Computed values

DFT-r2SCAN run on Cl5 Fr2 O1 W1(1 0 0) [I4mm, #107], slab thickness = 14.3 Å finished: density of states within about 0.2 eV of the Fermi energy = 0.538 states/eV per atom
r²SCAN+SOC run on AlB2-type yttrium disilicide(10-11), slab thickness = 13.1 Å finished: density of states within about 0.2 eV of the Fermi energy = 0.501 states/eV per atom
DFT-HSE06 run on Al1 Ca1 Ga2 Pd4(10-10) [R-3m, #166], slab thickness = 6.2 Å finished: density of states within about 0.2 eV of the Fermi energy = 0.382 states/eV per atom
MVS run on Au1 In1 Pd4(0 1 0) [C2/m, #12], slab thickness = 7.8 Å (remark: doubtful) finished: density of states within about 0.2 eV of the Fermi energy = 0.528 states/eV per atom
HISS run on Ag4 As2 Ba1(0 0 1) [P42/mnm, #136], slab thickness = 6.4 Å finished: density of states within about 0.2 eV of the Fermi energy = 0.200 states/eV per atom
r²SCAN-L run on Sb1 Se2 [R-3m, #166], 2D sheet, layer number N = 1 finished: density of states within about 0.2 eV of the Fermi energy = 0.683 states/eV per atom
DFT-PBEsol run on Mn1 V10(1 0 0) [C2/m, #12], slab thickness = 13.7 Å finished: density of states within about 0.2 eV of the Fermi energy = 1.359 states/eV per atom
OFR2 run on Sc1 Ti2 Zn6(10-10) [P6/mmm, #191], slab thickness = 12.7 Å finished: density of states within about 0.2 eV of the Fermi energy = 0.993 states/eV per atom
DFT-HSE06 run on Rh1 Ti3 Zn2(1 1 0) [P4mm, #99], slab thickness = 6.6 Å finished: density of states within about 0.2 eV of the Fermi energy = 0.678 states/eV per atom
HSE12s run on Au3 Cu1(1 0 0) [Pmmn, #59], slab thickness = 11.6 Å (remark: doubtful) finished: density of states within about 0.2 eV of the Fermi energy = 0.243 states/eV per atom
PBEsol+SOC run on Al3 Fe4, film with its surfaces parallel to the (001) planes, parent-cubic {100} orientation, thickness of about 10 Å, with replacement of the outermost aluminum by silicon finished: density of states within about 0.2 eV of the Fermi energy = 0.595 states/eV per atom, maximum atom-resolved spin moment = 2.049 μB, largest single-atom μ_orb (magnitude) = 0.053 μB
DFT-HSE06 run on Ni1 Sn1 Y1(10-10) [P-62m, #189], slab thickness = 18.7 Å finished: density of states within about 0.2 eV of the Fermi energy = 0.434 states/eV per atom
mBEEF run on V2Sn [I4/mmm], (100) surface, 6.5 Å film (remark: doubtful) finished: density of states within about 0.2 eV of the Fermi energy = 0.907 states/eV per atom
DFT-r2SCAN run on Cu1 La1 Rh1 Y1, film with its surfaces parallel to the (110) planes, approximately 10 Å thick, with Sc on the outermost La sites (remark: doubtful) finished: density of states within about 0.2 eV of the Fermi energy = 0.898 states/eV per atom
DFT-PBEsol run on Fe3 Mn1(1 0 0) [I4/mmm, #139], slab thickness = 5.1 Å (remark: doubtful) finished: density of states within about 0.2 eV of the Fermi energy = 1.249 states/eV per atom, spin polarization around the Fermi energy = -37.75 %, maximum atom-resolved spin moment = 3.440 μB
DFT-HSE06 run on BaAl2Si2 [I4/mmm], (101) surface, 16.0 Å film finished: density of states within about 0.2 eV of the Fermi energy = 0.207 states/eV per atom
r²SCAN+SOC run on Cu1 Pt1 [I41/amd, #141] finished: density of states within about 0.2 eV of the Fermi energy = 0.676 states/eV per atom, average Fermi velocity = 2.453 10⁵ m/s
DFT-PBEsol run on Cu1 Fe1 O1 [P4/nmm, #129] (remark: not the ground state) finished: density of states within about 0.2 eV of the Fermi energy = 0.654 states/eV per atom, spin polarization around the Fermi energy = -34.68 %, maximum atom-resolved spin moment = 2.810 μB
DFT-r2SCAN run on Cu1 Ni1 Si2 Y1 [I-4m2, #119] finished: density of states within about 0.2 eV of the Fermi energy = 0.366 states/eV per atom
DFT-PBEsol run on N2 Te1 U2(1 0 1) [I4/mmm, #139], slab thickness = 11.0 Å finished: density of states within about 0.2 eV of the Fermi energy = 1.681 states/eV per atom, spin polarization around the Fermi energy = 99.10 %, maximum atom-resolved spin moment = 1.519 μB
DFT-HSE06 run on Al3 Ni2 Pd1(1 0 1) [P4/mmm, #123], slab thickness = 5.5 Å finished: density of states within about 0.2 eV of the Fermi energy = 0.434 states/eV per atom
DFT-PBEsol run on Zr3NbC2N2 [P-6m2], (11-20) surface, 6.3 Å film finished: density of states within about 0.2 eV of the Fermi energy = 0.573 states/eV per atom
r²SCAN+SOC run on Zr3Se4 [C2/m], (110) surface, 10.4 Å film finished: density of states within about 0.2 eV of the Fermi energy = 0.486 states/eV per atom
HISS+SOC run on Al4 Ba1 Pt4, film with its surfaces parallel to the (101) planes, film thickness ~8 Å, plane indexed on the ordered lattice, In replacing the outermost Al atoms finished: density of states within about 0.2 eV of the Fermi energy = 0.384 states/eV per atom
DFT-r2SCAN run on La2 Pd1 Rh2, film with its surfaces parallel to the (100) planes, approximately 9 Å thick, indexed in the unit cell of the ordered structure finished: density of states within about 0.2 eV of the Fermi energy = 0.596 states/eV per atom
DFT-r2SCAN run on Co1 Pt1 W2(1 0 0) [I4/mmm, #139], slab thickness = 7.5 Å finished: density of states within about 0.2 eV of the Fermi energy = 0.820 states/eV per atom
DFT-r2SCAN run on Cr1 N4 Ti2 Zr1(11-20) [R3m, #160], slab thickness = 6.1 Å finished: density of states within about 0.2 eV of the Fermi energy = 0.308 states/eV per atom, spin polarization around the Fermi energy = -2.54 %, maximum atom-resolved spin moment = 3.150 μB
DFT-HSE06 run on Ag3 Au8, film with its surfaces parallel to the (100) planes, around 13 Å thick, {510} surface in the parent cubic setting finished: density of states within about 0.2 eV of the Fermi energy = 0.214 states/eV per atom
DFT (LDA) run on ZrPt5Zn4 [P4/mmm], (110) surface, 8.2 Å film finished: density of states within about 0.2 eV of the Fermi energy = 0.519 states/eV per atom
SG4 run on Ge1 Ni3 Se4(1 0 0) [I-42m, #121], slab thickness = 13.4 Å finished: density of states within about 0.2 eV of the Fermi energy = 0.725 states/eV per atom
vdW-DF-cx run on Ti3Cu2O [P4132], (001) surface, 10.0 Å film finished: density of states within about 0.2 eV of the Fermi energy = 0.990 states/eV per atom
DFT-r2SCAN run on CrRhAs [P-62m] (remark: not the ground state) finished: density of states within about 0.2 eV of the Fermi energy = 0.459 states/eV per atom, spin polarization around the Fermi energy = 44.66 %, maximum atom-resolved spin moment = 3.630 μB [measured: ordered moment = 2.21 μB (for Cr, 3.5 K, neutron powder diffraction)]